{"compound": "Co4 Ge6 Hf1(001) surface", "space_group": "#121", "system": "4.3 Å thick layer", "method": "DFT-PBEsol", "N(E) within ~0.2 eV of EF [states/eV per atom]": 0.610}
{"compound": "S7 Se1 Sn2 Ta2", "space_group": "#156", "system": "S(Sn)[0] center (site 2 of 2), 48-site supercell", "method": "rVV10", "N(E) within ~0.4 eV of EF [states/eV per atom]": 0.341}
{"compound": "stillwellite-type BaBAsO5", "system": "B(i)[0] center, 24-site supercell", "method": "DFT (r2SCAN)", "total spin magnetic moment of the cell [μB]": 1, "maximum local spin moment [μB]": 0.157}
{"compound": "AuAsTe", "space_group": "Cm", "system": "(010) surface, 4.0 Å film", "method": "hybrid DFT (HSE06)", "N(E) within ~0.2 eV of EF [states/eV per atom]": 0.319}
{"compound": "Co5 Ta6 W1", "space_group": "#71", "method": "EAM (force field)", "remark": "not the ground state", "volume [Å^3/atom]": 15}
{"compound": "In1 Sc2 Se1(11-20) surface", "space_group": "#194", "system": "5.4 Å thick layer", "method": "hybrid DFT (HSE06)", "work function [eV]": 3.3}
{"compound": "Nb4 S4 Se1 Te3", "space_group": "#6", "method": "PET-MAD-S 1.6 (machine-learned potential)", "remark": "doubtful: it includes the strain energy of another functional's geometry", "energy relative to the composition-weighted average of NbSeS and NbTeS in their R3m forms [meV atom⁻¹]": -2.501}
{"compound": "Hf1 Ni2 Rh1", "space_group": "#123", "system": "Cu(Rh) center, site fraction 1/8", "method": "DFT-PBEsol", "N(E) within ~0.4 eV of EF [states/eV per atom]": 0.768, "maximum local spin moment [μB]": 0.000}
{"compound": "La8P8Se7S", "space_group": "Pm", "method": "DFT (r2SCAN)", "formation energy from the elements [eV per atom]": -1.8}
{"compound": "Ir1 Ta4", "space_group": "#87", "system": "Cu(Ir) center, site fraction 1/5", "method": "OFR2", "remark": "doubtful: it includes the strain energy of another functional's geometry", "substitution energy [eV]": 2.1}
{"compound": "InGaAl8N4P6", "space_group": "Cm", "method": "vdW-DF2", "volume [Å^3/atom]": 18}
{"compound": "LiFeSi2O6", "space_group": "C2/c", "system": "Ge substituting for Fe, 1 in 4", "method": "DFT-PBEsol", "remark": "not the ground state", "total spin magnetic moment of the cell [μB]": 14, "maximum local spin moment [μB]": 3.773}
{"compound": "chalcopyrite ZnSiAs2", "space_group": "#122", "method": "DSH", "calculated largest energy gap near the Fermi level [eV]": 1.809, "calculated occupied-unoccupied gap [eV]": 1.809, "observed": "band gap = 1.74 eV (experimental pseudodirect gap quoted from Landolt-Börnstein)"}
{"compound": "Ag3 Cu1(11-20) surface", "space_group": "#187", "system": "4.2 Å thick layer", "method": "HSEsol", "calculated energy band gap [eV]": 0.0}
{"compound": "Mn1 Pt7 Si2(100) surface", "space_group": "#139", "system": "7.9 Å thick layer", "method": "hybrid DFT (HSE06)", "remark": "not the ground state; doubtful: it includes the strain energy of another functional's geometry", "surface energy per unit area [J m-2]": 1.9}
{"compound": "In1 Ir2 Nb2(100) surface", "space_group": "#127", "system": "11.5 Å thick layer", "method": "hybrid DFT (HSE06)", "remark": "doubtful: it includes the strain energy of another functional's geometry", "surface energy per unit area [J m-2]": 2.5}